With optB88-vdW, we obtain for PdTe2 (P-3m1) (remark: without LO-TO splitting) a highest-frequency Γ mode without LO–TO splitting of 181 cm⁻¹.
Calculations on BaFI (F-43m) with GGA-PBEsol (remark: without LO-TO splitting) yield a highest-frequency Γ mode without LO–TO splitting of 126 cm⁻¹.
Calculations on α-Sn (Fd-3m) with SCAN (remark: without LO-TO splitting) yield a highest-frequency Γ mode without LO–TO splitting of 182 cm⁻¹. Experiment gives Sn (diamond cubic (alpha-Sn), Fd-3m) a highest zone-centre phonon of 198 cm⁻¹ (film, 300 K, Raman spectroscopy).
With GGA-PBE, we obtain for the Ir-Pt-Al compound IrPtAl2 (P4/mmm) (remark: without LO-TO splitting) a highest-frequency Γ mode without LO–TO splitting of 383 cm⁻¹.